Heusler Co₂FeSn (Fm3̄m) by DFT (PBEsol) -> net magnetic moment μ 1.4 μB per atom [measured: Co2FeSn (Fm-3m): saturation moment per atom = 1.295 μB (film, 5 K, magnetometry)]
MnCo5Ni2 (I4/mmm), on the lattice of MnCo5Pt2 by AM05 -> net magnetic moment μ 1.6 μB per atom
As₂AuCoPd₂ (P4̄m2) by TM -> net magnetic moment μ 0.2 μB per atom
AlCo₄Ga₅Ir₂ (I4/mmm) by r2SCAN+rVV10 -> net magnetic moment μ 0.2 μB per atom
manganese ditelluride (P3̄m1), constrained to the VTe₂ lattice by rVV10+SOC -> net magnetic moment μ 0.9 μB per atom
Co2FeAl (Fm-3m), -1.5% uniaxial strain along [111] by DFT-LDA -> net magnetic moment μ 1.2 μB per atom [measured: unstrained Co2FeAl (Heusler, Fm-3m): saturation moment per atom = 1.3 μB]
Fe2Ni2Al (R-3m) by HSE06 hybrid DFT -> net magnetic moment μ 1.5 μB per atom
AlCrNiTi (F4̄3m) by AM05 -> net magnetic moment μ 0.3 μB per atom
O₆Ti₃V (R3) by DFT (PBEsol) -> net magnetic moment μ 0.1 μB per atom
V6CuAu (Pm-3) by DFT-LDA (remark: doubtful) -> net magnetic moment μ 0.0 μB per atom
Au₄V (C2/m) by optB88-vdW -> net magnetic moment μ 0.0 μB per atom [measured: Au4V (I4/m): saturation moment per atom = 0.2 μB (0 K, approximate value, ordered alloy)]
Sm6IrO12 (R-3) by DFT (PBEsol) (remark: doubtful) -> net magnetic moment μ 1.4 μB per atom
Cs4IrO4 (C2/m) by vdW-DF-C09 -> net magnetic moment μ 0.3 μB per atom
cobaltic fluoride (R3̄c) by DFT (PBEsol) -> net magnetic moment μ 0.5 μB per atom
Co2AlGe (P4/mmm) by PBEsol+SOC -> net magnetic moment μ 0.3 μB per atom
Ba2RuAlO6 (Fm-3m), +3% shear strain between [110] and [001] by r2SCAN+D3(BJ)-ATM (remark: not the ground state) -> net magnetic moment μ 0.3 μB per atom
O₂PbV (R3̄m), [11̄00] axis strained uniaxially by +3% by DFT (PBEsol) -> net magnetic moment μ 0.4 μB per atom
Ti3AuN (Pm-3m) by r2SCAN+D3(BJ)-ATM -> net magnetic moment μ 0.2 μB per atom
Cu2CoBr4 (I-42m) by PBEsol+U -> net magnetic moment μ 0.4 μB per atom
AlCoNbNi (F4̄3m) by DFT (PBEsol) -> net magnetic moment μ 0.2 μB per atom
AlCGd₃ (Pm3̄m), (001)-plane biaxial strain: -3.6%, cell clamped out of plane by r2SCAN meta-GGA -> net magnetic moment μ 4.2 μB per atom
Se₆Ti₂V (R3̄) by rVV10 -> net magnetic moment μ 0.1 μB per atom
CoPd₃ (P4/mmm), (001) plane strained biaxially by +2% by PBEsol+SOC -> net magnetic moment μ 0.7 μB per atom [measured: unstrained CoPd3 (alloy, Fm-3m): saturation moment per atom = 0.85 μB (magnetic induction)]
FeGa (Pm3̄m) by r2SCAN meta-GGA -> net magnetic moment μ 1.1 μB per atom
Co₃NiSnY (P2/m) by r2SCAN meta-GGA -> net magnetic moment μ 0.9 μB per atom
cubic perovskite strontium ferrate(IV) (Pm3̄m), (110) plane strained biaxially by -1.5% by rVV10 -> net magnetic moment μ 0.7 μB per atom [measured: unstrained SrFeO3 (Pm-3m): saturation moment per atom = 0.7 μB (in a saturating field, 4 K, pulsed-field magnetization along [111])]
FeMnS₂ (P4̄m2) by vdW-DF-cx -> net magnetic moment μ 0.3 μB per atom
CrNi₅ (Cmmm) by SOGGA -> net magnetic moment μ 0.2 μB per atom
Al₂CrN₃ (C2/m) by HSE06 hybrid DFT -> net magnetic moment μ 0.0 μB per atom
Hg₄MnSe₂Te₃ (Imm2) by r2SCAN+rVV10 (remark: not the ground state) -> net magnetic moment μ 0.5 μB per atom
AgBr₄CoCu (I4̄), [110] axis strained uniaxially by +3% by HSE06 hybrid DFT -> net magnetic moment μ 0.4 μB per atom
Co₄NbNi (F4̄3m) by r2SCAN meta-GGA -> net magnetic moment μ 1.0 μB per atom